First-principles data

tetragonal BaCaOSe (space group P4/mmm), 1.5 GPa by PBE → unit cell dimension a 3.971 angstrom, lattice constant c 6.299 angstrom, D_calc 4.553 g/cm^3, mean NN distance 2.808 angstrom, min. Ca–1NN distance 2.808 angstrom, maximum first-shell Ca–neighbour separation r_max 3.150 angstrom
orthorhombic LuVSi2 (space group Cmmm) by PBE → ΔEf -0.56 eV/atom
hexagonal InGaS2 (space group P-6m2) by GW (G0W0@PBE) → computed minimum vertical band gap 1.777 eV
tetragonal CuSnO2 (space group P4mm) by PBE+D3(BJ) → second-order elastic constant C13 27.32 GPa, second-order elastic constant C33 14.49 GPa, second-order elastic constant C44 3.94 GPa, ν_VRH 0.318
monoclinic HfZr4TiN6 (space group Cm), (100) plane strained biaxially by -2.4% by PBE → unit cell dimension a 12.37 angstrom, unit-cell parameter b 3.078 angstrom, lattice constant c 7.515 angstrom, D_calc 8.220 g/cm^3, mean NN distance 2.200 angstrom, min. Zr–1NN distance 2.205 angstrom
cubic MoW3 (space group Fm-3m), in the Nb3Mo lattice by LDA (VWN) (remark: doubtful) → Fermi velocity averaged over the Fermi surface 4.804 10⁵ m/s
rhombohedral Ta4Nb3C7 (space group R-3m), (0001) plane strained biaxially by -1.5% by PBEsol → strain perpendicular to the (0001) plane 1.144 %
alpha-ZrNI (space group Pmmn) by PBE+D3(BJ) → lowest Γ-point phonon frequency excluding acoustic modes (imaginary reported as negative) 40.07 cm^-1
ZnO (space group P63/mmc) by vdW-DF-C09 (remark: doubtful: it relaxed to a cell whose proportions differ from the given one's by over 8%) → average volume per atom 12.6 Å3/atom; vs expt.: ZnO (P63mc): volume = 11.90 Å³/atom (293 K, diffraction)
In4C2Ge (space group R3m), at 2 GPa by r2SCAN+rVV10 → average volume per atom 19.7 Å3/atom
orthorhombic SrFePt (space group Imma) by PET-OMat-S (machine-learned potential) (remark: without LO-TO splitting) → ω_max(Γ) 185 cm^-1
AgCuBr2 (space group P-4m2) by vdW-DF-cx → average volume per atom 24.2 Å3/atom
tetragonal Sr2MgWO6 (space group I4/m), under uniaxial strain of -1% in the [001] direction by LDA → average electron effective mass 1.09 m_e
rutile (TiO2), (001) plane strained biaxially by -1% by PBEsol (remark: without LO-TO splitting) → ω_max(Γ) 814 cm^-1; vs expt.: unstrained TiO2 (rutile, P42/mnm): highest zone-centre phonon = 826 cm⁻¹ (single crystal, B2g mode)
monoclinic GaAl3O6 (space group Cm), under uniaxial strain of +0.8% in the [001] direction by SevenNet-l3i5 (machine-learned potential) → average volume per atom 10.1 Å3/atom
cubic S (space group Pm-3m), under uniaxial strain of +0.5% in the [111] direction by PBE (remark: doubtful: the k-mesh, or the interpolation on it, may be too coarse) → unit cell dimension a 2.577 angstrom, D_calc 3.112 g/cm^3, mean NN distance 2.577 angstrom, min. S–1NN distance 2.577 angstrom, maximum first-shell S–neighbour separation r_max 2.577 angstrom, average strain perpendicular to the loading direction -0.274 %; vs expt.: unstrained S (native sulfur, orthorhombic, Fddd): density = 2.1 g/cm³ (specific gravity)